Simulation summary

GFN1-xTB (tight binding) predicts that GeC (space group R-3m) (+1% uniaxial strain along [1-100]) has an atomic volume of 13.0 A^3/atom. rSCAN predicts that cubic zinc(II) oxide (ZnO) (space group F-43m) has a calculated E_gap of 1.15 eV. Measurements on it find a band gap of 3.27 eV (zinc blende). GGA-PBE predicts that hieratite (potassium silicofluoride) has an atomic volume of 15.7 A^3/atom. When it is measured, the volume is 14.47 Å³/atom (diffraction). GGA-PBE predicts that orthorhombic Mo3Ta (space group Cmmm) has a D(E) averaged from about 0.2 eV below to about 0.2 eV above EF of 0.482 states/eV per atom and a Fermi velocity averaged over the Fermi surface of 6.859 10⁵ m/s. PET-MAD-S 1.6 (machine-learned potential) predicts that cubic InAgAu (space group F-43m) has a shear modulus (VRH average) of 2.53 GPa, an isotropic Young's modulus in the Voigt–Reuss–Hill (VRH) scheme of 7.50 GPa, a c11 of 80.89 GPa, a c12 of 74.61 GPa, a c44 of 2.19 GPa and a Poisson's ratio νH in the Hill approximation of 0.484. r²SCAN predicts that ScAuGe (space group P63mc) has an atomic volume of 18.6 A^3/atom. Experimentally, ScAuGe (P63mc) has a volume of 18.34 Å³/atom (diffraction). GGA-PBEsol predicts that rhombohedral AlBN2 (space group R3m) ((0001) in-plane biaxial strain of -1.6%) has an a-axis lattice constant of 2.802 angstrom, a unit-cell edge length c of 14.09 angstrom, a density of 3.423 g/cm3, a nearest-neighbor distance averaged over all atoms of 1.632 angstrom, a shortest B–X distance (X in the first shell) of 1.518 angstrom and a distance from B to its farthest first-shell neighbor of 1.518 angstrom. PBEsol+D3 gives rhombohedral Ca2AsCl (space group R-3m) a c13 of 25.80 GPa, a c33 of 49.59 GPa, a c44 of 26.55 GPa, a Poisson's ratio νH in the Hill approximation of 0.244, a longitudinal sound velocity vl (polycrystalline) of 4.759 km s⁻¹ and a transverse acoustic velocity vT in polycrystalline form of 2.770 km s⁻¹. r²SCAN gives tetragonal rubidium azide (RbN3) (space group P4/mmm) an orientationally averaged effective hole mass (harmonic average) of 2.181 m_e. GGA-PBE predicts that InAl (space group Fd-3m) (remark: doubtful) has a Fermi velocity averaged over the Fermi surface of 12.36 10⁵ m/s. PET-OMAD-S (machine-learned potential) predicts that trigonal GaInAsP3 (space group P3m1) (remark: without LO-TO splitting) has an ω_max(Γ) of 349 cm-1. PET-OMat-S (machine-learned potential) predicts that InScN2 (space group P3m1) has a c44 of 48.79 GPa, a Poisson's ratio νH in the Hill approximation of 0.327, a longitudinal sound velocity vl (polycrystalline) of 6.179 km s⁻¹, a transverse acoustic velocity vT in polycrystalline form of 3.134 km s⁻¹ and a Debye temperature derived from elastic moduli of 421.4 K. MACE-MPA-0 (machine-learned potential) gives copper (Cu) ((001) in-plane biaxial strain of -1.6%) an energy difference ΔE with respect to the unstrained lattice of 2.223 meV/atom and a mean biaxial stress (tension positive) of -1.977 GPa. GGA-PBEsol gives niobium iron antimonide half-Heusler an atomic volume of 17.0 A^3/atom. GGA-PBE gives tetragonal BPSe4 (space group I-4) a ΔHf of -0.08 eV atom⁻¹. LDA (VWN) predicts that hexagonal close-packed rhenium has a D(E) averaged from about 0.2 eV below to about 0.2 eV above EF of 0.854 states/eV per atom and a Fermi velocity averaged over the Fermi surface of 5.595 10⁵ m/s. GGA-PBEsol predicts that B1 potassium hydride has an a-axis lattice constant of 5.574 angstrom, a density of 1.538 g/cm3, a nearest-neighbor distance averaged over all atoms of 2.787 angstrom and an average nearest-neighbor distance around H (CN = 6) of 2.787 angstrom. When it is measured, a = 5.71 Å (powder, 300 K) and the density is 1.43 g/cm³ (rock salt, X-ray density). GGA-PBEsol gives rock-salt SrS (space group Fm-3m) (-0.5% uniaxial strain along [001]) a Poisson's ratio νH in the Hill approximation of 0.235, a longitudinal sound velocity vl (polycrystalline) of 5.179 km s⁻¹, a transverse acoustic velocity vT in polycrystalline form of 3.049 km s⁻¹ and a Debye temperature derived from elastic moduli of 337.5 K. GGA-PBEsol gives L12 Ir3Zr (space group Pm-3m) (remark: without LO-TO splitting) an ω_max(Γ) of 213 cm-1. GGA-PBEsol gives orthorhombic GeSiO4 (space group Cmmm) a ΔHf of -2.25 eV atom⁻¹. WC gives cubic lithium barium fluoride (LiBaF3) (space group Pm-3m) (+1% [001] uniaxial strain) an atomic volume of 12.7 A^3/atom. GGA-PBEsol predicts that trigonal VTiCN (space group P3m1) (remark: without LO-TO splitting) has an ω_max(Γ) of 751 cm-1. RPBE gives c-boron nitride ((001) in-plane biaxial strain of -2%) a calculated minimum direct band gap of 8.791 eV. Measurements on BN (hexagonal (layered), P63/mmc) find a smallest direct gap of 6.42 eV (film, 300 K, photocurrent excitation spectroscopy). GGA-PBEsol predicts that cubic Rb4I3F (space group Pm-3m) (remark: doubtful) has an orientationally averaged effective hole mass (harmonic average) of 7.086 m_e. PET-OMAD-S (machine-learned potential) predicts that rock-salt scandium phosphide (space group Fm-3m) has a compression modulus of 101 GPa. r²SCAN gives cubic cesium silver bismuth chloride an atomic volume of 31.5 A^3/atom. When it is measured, the volume is 31.43 Å³/atom (293 K, diffraction). GGA-PBEsol gives YNiBC (space group P4/nmm) a ΔHf of -0.57 eV atom⁻¹. GGA-PBEsol predicts that B2 RuGa (space group Pm-3m) has a c44 of 125.2 GPa, a Poisson's ratio νH in the Hill approximation of 0.304, a longitudinal sound velocity vl (polycrystalline) of 5.871 km s⁻¹, a transverse acoustic velocity vT in polycrystalline form of 3.117 km s⁻¹ and a Debye temperature derived from elastic moduli of 436.9 K. r²SCAN predicts that gold (Au) (6 GPa) has a D(E) averaged from about 0.2 eV below to about 0.2 eV above EF of 0.265 states/eV per atom and a Fermi velocity averaged over the Fermi surface of 14.41 10⁵ m/s. GGA-PBE predicts that trigonal Al2Ni (space group P-3m1) (remark: without LO-TO splitting) has an ω_max(Γ) of 350 cm-1. GGA-PBEsol predicts that rhombohedral TaTiC2 (space group R-3m) has a Debye temperature derived from elastic moduli of 707.3 K. r²SCAN predicts that α-tantalum hemicarbide (6 GPa) has an out-of-plane (c-axis) ρλ product of 19.38 10⁻¹⁶ Ω m².